In experiments on ReB2 (P63/mmc), the bulk modulus is 383 GPa (hexagonal ReB2 type, 295 K, resonant ultrasound spectroscopy). Calculations on hexagonal ReB2 with RPBE yield a bulk modulus B0 of 329 GPa. With PBEsol, Reuss's bound, as under hydrostatic pressure, we obtain for CuSe3Br (space group Pmna) a bulk modulus B0 of 14 GPa. In the lab, ZrSiS (P4/nmm) shows a bulk modulus of 141 GPa (tetragonal PbFCl-type, high-pressure synchrotron XRD). Calculations on ZrSiS (space group P4/nmm, No. 129) with RPBE yield a bulk modulus B0 of 116 GPa. When B4C (rhombohedral boron carbide, R-3m) is measured, the bulk modulus is 233.3 GPa (ceramic, 300 K, resonant ultrasound spectroscopy). Calculations on B4C (space group Cm) with optB86b-vdW yield a bulk modulus B0 of 238 GPa. Experiment gives CoF2 (P42/mnm) a bulk modulus of 102 GPa. Calculations on rutile-type CoF2 with r2SCANh yield a bulk modulus B0 of 120 GPa. In the lab, Zn (P63/mmc) shows a bulk modulus of 59.8 GPa (hcp, isothermal). With vdW-DF2, we obtain for hexagonal close-packed Zn (remark: it relaxed far from the starting structure) a bulk modulus B0 of 27 GPa. In experiments on CrCuO2 (R-3m), the bulk modulus is 156.7 GPa (powder, high-pressure X-ray diffraction). With MS2, we obtain for delafossite CrCuO2 a bulk modulus B0 of 171 GPa. Experiment gives NaCl (Fm-3m) a bulk modulus of 25 GPa (B1 rock salt, 300 K, earlier elasticity measurements). With PET-OMat, Reuss's bound at 300 K, on a structure that the potential relaxed and DFT didn't, we obtain for halite (NaCl) a bulk modulus B0 of 17 GPa. Experimentally, MgB2 (P6/mmm) has a bulk modulus of 151 GPa (X-ray powder diffraction in diamond anvil cell). Calculations on AlB2-type MgB2 with PBE0 yield a bulk modulus B0 of 153 GPa. In the lab, Ru (P63/mmc) shows a bulk modulus of 320.8 GPa (300 K). With r2SCANh, we obtain for hcp Ru (space group P63/mmc, No. 194) a bulk modulus B0 of 360 GPa. When Na2S (Fm-3m) is measured, the bulk modulus is 49.4 GPa (antifluorite). With HSEsol, we obtain for cubic Na2S a bulk modulus B0 of 31 GPa. Experiment gives LuPO4 (I41/amd) a bulk modulus of 184 GPa (powder, high-pressure X-ray diffraction). Calculations on zircon-type LuPO4 (space group I41/amd, No. 141) with PBEsol yield a bulk modulus B0 of 157 GPa. Measurements on Bi2Se3 (R-3m) find a bulk modulus of 32.9 GPa (powder, equation-of-state fit). With BEEF-vdW, we obtain for rhombohedral Bi2Se3 (space group R-3m) a bulk modulus B0 of 18 GPa. In experiments on PtAs2 (Pa-3), the bulk modulus is 224 GPa (cubic pyrite, powder, synchrotron X-ray diffraction in diamond anvil cell). Calculations on PtAs2 (space group Pa-3) with r2SCAN0 yield a bulk modulus B0 of 172 GPa. When AlNi3 (Pm-3m) is measured, the bulk modulus is 179.3 GPa (L1_2). With LAK, we obtain for gamma′-AlNi3 a bulk modulus B0 of 173 GPa. In the lab, V2GeC (P63/mmc) shows a bulk modulus of 165 GPa (MAX phase). With vdW-DF2, we obtain for V2GeC MAX phase a bulk modulus B0 of 143 GPa. In the lab, GaS (P63/mmc) shows a bulk modulus of 37 GPa. Calculations on beta-GaS (space group P63/mmc) with rVV10 yield a bulk modulus B0 of 36 GPa. In experiments on CaTe (Fm-3m), the bulk modulus is 42 GPa (powder). With r2SCAN, we obtain for rock salt CaTe (space group Fm-3m, No. 225) a bulk modulus B0 of 40 GPa. In experiments on BaWO4 (I41/a), the bulk modulus is 52 GPa (scheelite, 300 K, powder x-ray diffraction under pressure). With r2SCAN+D4, under hydrostatic pressure, we obtain for scheelite-type BaWO4 (space group I41/a) a bulk modulus B0 of 65 GPa. Experimentally, CoZrSb (F-43m) has a bulk modulus of 135 GPa. With HSE06, we obtain for half-Heusler CoZrSb (space group F-43m, No. 216) a bulk modulus B0 of 153 GPa. With PBEsol, we obtain for MnCsBr3 (space group P63/mmc, No. 194) a bulk modulus B0 of 15 GPa. As measured, Cr2ZnO4 (Fd-3m) has a bulk modulus of 183.1 GPa (spinel). Calculations on spinel Cr2ZnO4 with BEEF-vdW yield a bulk modulus B0 of 168 GPa. When NbInO4 (P2/c) is measured, the bulk modulus is 179 GPa (powder, synchrotron X-ray diffraction under pressure). With revPBE, we obtain for NbInO4 (space group P2/c, No. 13) a bulk modulus B0 of 152 GPa. Experimentally, CdS (P63mc) has a bulk modulus of 61.5 GPa. With SCAN, we obtain for wurtzite CdS (space group P63mc, No. 186) a bulk modulus B0 of 62 GPa. In experiments on CoTi (Pm-3m), the bulk modulus is 154 GPa. Calculations on CsCl-type CoTi with PBE0 yield a bulk modulus B0 of 150 GPa. In experiments on In5CoCe (P4/mmm), the bulk modulus is 72.8 GPa. With PET-OMat, Reuss's bound at 300 K, on a structure that the potential relaxed and DFT didn't, we obtain for In5CoCe (space group P4/mmm, No. 123) a bulk modulus B0 of 62 GPa. As measured, Fe4LaSb12 (Im-3) has a bulk modulus of 89 GPa (skutterudite, 298 K, 99% dense). With AM05, we obtain for filled skutterudite Fe4LaSb12 a bulk modulus B0 of 98 GPa. Experimentally, ZrO2 (P21/c) has a bulk modulus of 210 GPa (ZrO2 type, 7-coordinated). Calculations on monoclinic ZrO2 (space group P21/c, No. 14) with HSE06 yield a bulk modulus B0 of 208 GPa. When BeTe (F-43m) is measured, the bulk modulus is 66.8 GPa (zinc blende (B3), powder, 300 K). Calculations on BeTe (space group F-43m, No. 216) with B3LYP yield a bulk modulus B0 of 55 GPa. Measurements on FeBiO3 (R3c) find a bulk modulus of 100 GPa (powder, synchrotron XRD in a diamond anvil cell at room temperature). Calculations on α-FeBiO3 with vdW-DF3-opt2, Reuss's bound, as under hydrostatic pressure yield a bulk modulus B0 of 108 GPa. As measured, Mn2SiO4 (Pnma) has a bulk modulus of 131 GPa (olivine). Calculations on Mn2SiO4 (space group Pnma, No. 62) with revPBE yield a bulk modulus B0 of 106 GPa. Experiment gives PbCsCl3 (Pm-3m) a bulk modulus of 20.5 GPa (cubic perovskite, 323 K, adiabatic, from single-crystal constants, pulse ultrasonic elastic constants). With optB88-vdW, we obtain for cubic PbCsCl3 (space group Pm-3m, No. 221) a bulk modulus B0 of 25 GPa.